Computed values

DFT (r2SCAN) gives Mg2CaBa (P4/mmm) a V/N of 36.3 Å^3/atom.
SG4 predicts that La2PTe (R-3m) has a min. optical phonon freq. at Γ (imag. as negative) of 105.4 1/cm.
DFT (r2SCAN) gives PtTa4 (R-3m) (remark: without LO-TO splitting) a maximum zone-center phonon frequency (no LO-TO splitting) of 188 1/cm.
r2SCAN+rVV10 gives hexagonal BN a V/N of 8.8 Å^3/atom. Experimentally, it has a volume of 9.04 Å³/atom (diffraction).
AM05 predicts that LiAu3Y4 (P4/mmm) has an E_f of -0.61 eV/atom.
rev-vdW-DF2 gives GaCuRh2 (Fm-3m) (at the lattice parameters of Rh2CuSn) a mean density of states in a window of roughly ±0.2 eV centred on E_F of 1.227 states/eV per atom and an avg. Fermi velocity v_F of 2.951 10⁵ m/s.
PET-OMAD-S (machine-learned potential) gives RhMnHf2 (P4/mmm) a compression modulus of 175 GPa.
DFT (PBEsol) gives HfY2As3 (P-3m1) a room-temperature resistivity of 24.6 μΩ cm.
hybrid DFT (HSE06) predicts that MoZr2CN (C2) has a mean density of states in a window of roughly ±0.2 eV centred on E_F of 0.238 states/eV per atom.
M05 gives Ba2YTaO6 (C2/m) (on the lattice of Ba2LaTaO6) a computed energy gap of 5.92 eV. In experiments on unstrained Ba2YTaO6 (Fm-3m), the band gap is 4.6 eV (powder, diffuse reflectance).
DFT (PBEsol) predicts that Hf2LaBaO5 (P4/mmm) (remark: without LO-TO splitting) has a maximum zone-center phonon frequency (no LO-TO splitting) of 540 1/cm.
PET-OMAD-S (machine-learned potential) predicts that MgHgS2 (P-4m2) (-2% uniaxial strain along [100]) has a V/N of 23.7 Å^3/atom.
LAK gives InAgZr4 (P2/m) a mean density of states in a window of roughly ±0.4 eV centred on E_F of 0.799 states/eV per atom.
DFT (r2SCAN) gives Sr4GeSe5 (I4) (remark: without LO-TO splitting) a maximum zone-center phonon frequency (no LO-TO splitting) of 193 1/cm.
HSE03 predicts that Ir2SrSi2 (I4/mmm) has a min. optical phonon freq. at Γ (imag. as negative) of 133.3 1/cm.
hybrid DFT (HSE06) predicts that PbNiO3 (R-3) (remark: doubtful: it relaxed to a cell whose proportions differ from the given one's by over 8%) has a V/N of 16.7 Å^3/atom.